When Ca$_{6}$SiGeO$_{2}$ [No. 123] (SL with (m, n) = (1, 1)) is calculated with r2SCAN+D3(BJ)-ATM, the calculated VBM–CBM gap is 0.18 eV. In experiments on Ca6SiGeO2 (alloy, Pnma), the band gap is 0.84 eV (diffuse reflectance).
We ran DFT-LDA on CrFePt₆ [P4/mmm] (1/1 superlattice) and found that its calculated VBM–CBM gap is 0.00 eV.
When a sheet of BSe (two layers, parallel, Se over B) is calculated with HSE06+D3, the calculated VBM–CBM gap is 3.29 eV.
We ran r2SCAN meta-GGA on BaSrMgZnSi2 [Pmm2] (1 + 1 superlattice) and found that its calculated VBM–CBM gap is 0.00 eV.
We ran N12-SX on an atomically thin sheet of scandium(III) selenide (parallel-stacked bilayer, Se on top of Sc) and found that its calculated VBM–CBM gap is 2.22 eV.
When zirconium titanate [No. 11] (SL with (m, n) = (4, 4)) is calculated with DD-r2SCANH, the calculated VBM–CBM gap is 4.69 eV. Measurements on ZrTiO4 (alloy, Pbcn) find a band gap of 3.65 eV (diffuse reflectance at room temperature).
When TiFeIrGa [No. 216] is calculated with HSE06 hybrid DFT, the calculated VBM–CBM gap is 1.35 eV.
We ran HSE06 hybrid DFT on ZnSiAsP [No. 24] (SL with (m, n) = (1, 1)) and found that its calculated VBM–CBM gap is 1.87 eV.
When MgLaCu$_{2}$ [No. 194] is calculated with HSE06 hybrid DFT, the calculated VBM–CBM gap is 0.00 eV.
When NbMoS4 [R-3m] (1 + 1 superlattice) is calculated with GFN1-xTB (tight binding) (remark: doubtful: it relaxed to a cell whose proportions differ from the given one's by over 8%), the calculated VBM–CBM gap is 0.00 eV.
We ran GW (G₀W₀@r2SCAN) on In$_{3}$Ga$_{3}$P$_{4}$As$_{2}$ [No. 21] (SL with (m, n) = (1, 1)) and found that its calculated VBM–CBM gap is 1.43 eV.
When NaLiPbGeBr6 [R3] is calculated with HSE06 hybrid DFT, the calculated VBM–CBM gap is 3.91 eV.
We ran HSE03 on WZ gallium(III) arsenide and found that its calculated VBM–CBM gap is 1.12 eV. In the lab, GaAs (phase not stated) shows a band gap of 1.4 eV (cesiated surface).
We ran HSE06 hybrid DFT on CsRbBr$_{2}$Cl$_{4}$ [No. 166] (SL with (m, n) = (2, 2)) and found that its calculated VBM–CBM gap is 3.82 eV.
We ran r2SCAN meta-GGA on Sr4RhAu [P4/mmm] (1 + 1 superlattice) and found that its calculated VBM–CBM gap is 0.00 eV.
We ran PBEsol+DMFT on MnCrB$_{2}$ [No. 13] (SL with (m, n) = (2, 2)) and found that its calculated VBM–CBM gap is 0.00 eV.
We ran HSE06 hybrid DFT on strontium germanate [No. 221] and found that its calculated VBM–CBM gap is 1.96 eV. Experimentally, it has a band gap of 2.7 eV (cubic perovskite).
We ran DFT (PBEsol) on Au$_{5}$Sn [No. 155] and found that its calculated VBM–CBM gap is 0.00 eV. In the lab, it shows a band gap of 0 eV (a metal, no gap).
We ran r2SCAN meta-GGA on Ca$_{6}$SnGeO$_{2}$ [No. 51] (SL with (m, n) = (2, 2)) (remark: doubtful) and found that its calculated VBM–CBM gap is 0.18 eV.
We ran HISS on an atomically thin sheet of GaAlSeS (2L, θ = 180°, Se atop S) and found that its calculated VBM–CBM gap is 2.50 eV.
We ran WC on Zn$_{2}$HfSnO$_{6}$ [No. 146] (SL with (m, n) = (1, 1)) and found that its calculated VBM–CBM gap is 2.67 eV.
When Gd$_{3}$GaO [No. 221] is calculated with HSE06 hybrid DFT, the calculated VBM–CBM gap is 0.00 eV.
When KNaCu$_{2}$Te$_{2}$ [No. 164] is calculated with LC-ωPBE, the calculated VBM–CBM gap is 6.32 eV.
We ran r2SCAN50 on Sr$_{4}$BiSbBr$_{2}$ [No. 10] (SL with (m, n) = (1, 1)) and found that its calculated VBM–CBM gap is 3.27 eV.